When simple cubic antimony is calculated with DFT-LDA, the average volume per atom is 28 Å3/atom. As measured, it has a volume of 31.55 Å³/atom (diffraction).
We ran r²SCAN on tetragonal Al1 In1 N2 in P4/mmm and found that its formation energy is -0.4 eV per atom.
When tetragonal Li$_{4}$NH (lithium nitride hydride) in I4$_{1}$/a (biaxial ε$_{∥}$ = -1%, (100) plane) is calculated with GGA-PBE (remark: doubtful), the hole eff. mass (directional harmonic avg.) is 2.307 m_0.
We ran SevenNet-l3i5 (machine-learned potential) on rhombohedral Hf1 O6 Sn1 Zn2 in R3 and found that its elastic constant C$_{44}$ is 65.82 GPa, its Hill-averaged Poisson ratio is 0.312, its longitudinal sound velocity v$_{l}$ (polycrystalline) is 5.895 km/s, its v$_{t}$ (polycrystal) is 3.080 km/s and its Debye temperature from elastic constants is 450.3 K.
When monoclinic Ba1 Sb2 in P2$_{1}$/m is calculated with GGA-PBE, the formation energy is -0.7 eV per atom.
When GaAl4Sb5 in Imm2 (-2.25% biaxial strain in the (010) plane) is calculated with PET-OMAD-S (machine-learned potential), the average volume per atom is 28 Å3/atom.
We ran r²SCAN on monoclinic Ir5 Ru1 in C2/m (-1.2% [001] uniaxial strain) and found that its a-axis length is 4.692 Å, its lattice constant b is 8.162 Å, its cell parameter along the c axis is 4.637 Å, its ρ is 21.02 g/cc, its mean nearest-neighbour (NN) spacing is 2.684 Å and its shortest Ru–X distance (X in the first shell) is 2.682 Å.
When rhombohedral As1 N1 Sn1 Zn1 in R3m is calculated with PET-OMAD-S (machine-learned potential) (remark: without LO-TO splitting), the highest Γ-point phonon frequency is 450 1/cm.
When cubic Fe1 In4 Mn1 O8 in F$\bar{4}$3m (biaxial ε$_{∥}$ = +2%, (001) plane) is calculated with MACE-MPA-0 (machine-learned potential) (remark: not the ground state), the average volume per atom is 14 Å3/atom.
We ran GGA-PBE on tetragonal Al1 Cu1 Fe1 Zn1 in P4mm (8 GPa) and found that its average volume per atom is 12 Å3/atom.
When DyTaO4 in P2/c (-1% biaxial strain in the (010) plane) is calculated with GGA-PBEsol, the average volume per atom is 12 Å3/atom. As measured, unstrained DyTaO4 (P2/c) has a volume of 12.36 Å³/atom (diffraction).
We ran GGA-PBEsol on orthorhombic As1 Mg2 O5 in Pnnm and found that its average volume per atom is 13 Å3/atom.
When hexagonal La1 Ni2 Zn1 in P6$_{3}$/mmc (biaxial ε$_{∥}$ = -1.5%, (10$\bar{1}$0) plane) is calculated with MACE-MPA-0 (machine-learned potential), the average volume per atom is 16 Å3/atom.
We ran GGA-PBEsol on tetragonal Cl1 Cs1 I1 K1 in P4/mmm and found that its electron effective mass is 0.40 m_0.
We ran r²SCAN on Ag2PdAl in P3m1 (at 2.5 GPa) and found that its a-axis length is 2.897 Å, its cell parameter along the c axis is 8.702 Å, its ρ is 9.165 g/cc and its mean nearest-neighbour (NN) spacing is 2.650 Å.
When Ni4As3Bi in Pmm2 is calculated with GGA-PBE, the average volume per atom is 16 Å3/atom.
We ran GFN1-xTB (tight binding) on trigonal Ge5 Si1 in P3m1 (biaxial ε$_{∥}$ = +2.25%, (11$\bar{2}$0) plane) and found that its energy relative to the unstrained structure is 9.703 meV atom⁻¹ and its mean in-plane normal stress in the tension-positive convention is 2.742 GPa.
We ran r2SCAN+rVV10 on trigonal Al1 As2 B1 in P$\bar{3}$m1 and found that its electronic density of states near the Fermi level (within about 0.2 eV) is 0.319 states/eV per atom.
We ran SCAN on NiAs-type CrTe in P63/mmc (+2% uniaxial strain along [11-20]) and found that its net magnetic moment μ is 2.0 μ_B/atom. Experiment gives unstrained CrTe (NiAs-type hexagonal, P63/mmc) a saturation moment per atom of 1.15 μB (2 K, vibrating sample magnetometry).
When trigonal Re2 S3 Te1 in P3m1 is calculated with PBE+D3(BJ), the formation energy is -0.2 eV per atom.
When monoclinic Al4 Ga1 P4 Sb1 in Cm (biaxial ε$_{∥}$ = -1.5%, (001) plane) is calculated with GGA-PBE, the average volume per atom is 22 Å3/atom.
When trigonal Bi1 Ga1 O4 in P3$_{1}$21 (biaxial ε$_{∥}$ = +1.5%, (0001) plane) is calculated with PW91, the theoretical minimum direct band gap is 1.041 eV.
We ran GGA-PBE on tetragonal In1 S4 Sb1 Tl2 in P$\bar{4}$2c (remark: doubtful) and found that its electron effective mass is 0.42 m_0.
We ran GGA-PBEsol on tetragonal O2 Sc2 Se1 in I4/mmm (10 GPa) and found that its electron effective mass is 3.31 m_0.
When La4O4SSe in P2/m (+2.4% biaxial strain in the (001) plane) is calculated with GGA-PBE, the hole eff. mass (directional harmonic avg.) is 1.115 m_0, the energy relative to the unstrained structure is 11.36 meV atom⁻¹ and the mean in-plane normal stress in the tension-positive convention is 3.606 GPa.
We ran PET-OMat-S+D3(BJ) (machine-learned potential) on trigonal SiSe$_{2}$ (silicon diselenide) in P3$_{1}$21 (biaxial ε$_{∥}$ = +1%, (0001) plane) and found that its lowest optical phonon frequency at Γ (imaginary shown as negative) is 38.32 1/cm.
We ran GLLB-SC on monoclinic Te$_{3}$Cl$_{2}$ (tritellurium dichloride) in P2$_{1}$/c and found that its theoretical minimum direct band gap is 2.191 eV. In the lab, it shows a band gap of 1.35 eV (single crystal, electrical conductivity vs temperature).
We ran GGA-PBEsol on trigonal Mg3 S1 Se1 Te1 in P3m1 and found that its Debye temperature from elastic constants is 232.3 K.
When orthorhombic Mg1 Pb1 S6 Zr2 in Pmm2 is calculated with PET-OMAD-S (machine-learned potential), the average volume per atom is 27 Å3/atom.
When rhombohedral Cd1 Se1 Te1 Zn1 in R3m is calculated with DFT-LDA (remark: doubtful: it includes the strain energy of another functional's geometry), the formation energy is -0.4 eV per atom.
We ran GGA-PBEsol on a sheet of Sb$_{2}$S$_{3}$ (antimony trisulfide) and found that its electron effective mass is 0.20 m_0.
When rhombohedral In1 Sb1 Se3 in R3m (2 GPa) is calculated with DFT-LDA, the average volume per atom is 23 Å3/atom.